Electronic dielectric constant: theory against experiment

cinnabar (HgS) (P3221)
- calculated, r2SCAN and r2SCAN+rVV10: 7.65
- calculated, r²SCAN: 7.63
- calculated, r2SCAN+rVV10 shifted to the HSE06 gap: 7.5
- calculated, r2SCAN+rVV10 and r2SCAN: 7.65
- calculated, HSE: 7.06
- experiment: 7.9 (α, along c)
- experiment: 6.25 (α, in the basal plane)
- experiment: 6.3 (α, in the basal plane)

B1 BaO
- calculated, PBE0: 3.65
- calculated, HSE: 3.67
- calculated, LDA: 4.283
- calculated, GGA-PBE: 4.176
- calculated, GGA-PBEsol: 4.28
- experiment: 4 (298 K)

Bi12SiO20 (I23)
- calculated, r2SCAN shifted to the HSE06 gap with spin–orbit coupling: 5.29
- calculated, r²SCAN: 5.63
- calculated, r2SCANh: 5.34
- calculated, r2SCAN shifted to the HSE06 gap: 5.08
- calculated, HSE: 5.23
- experiment: 5.7 (long-wavelength limit of the refractive index squared)

KF (Fm-3m)
- calculated, PBE0: 1.87
- calculated, GGA-PBEsol: 2.02
- calculated, GGA-PBE: 1.96
- calculated, r²SCAN: 1.94
- calculated, HSE: 1.87
- experiment: 1.84 (rocksalt, long-wavelength electronic)
- experiment: 1.85
- experiment: 1.8 (square of refractive index)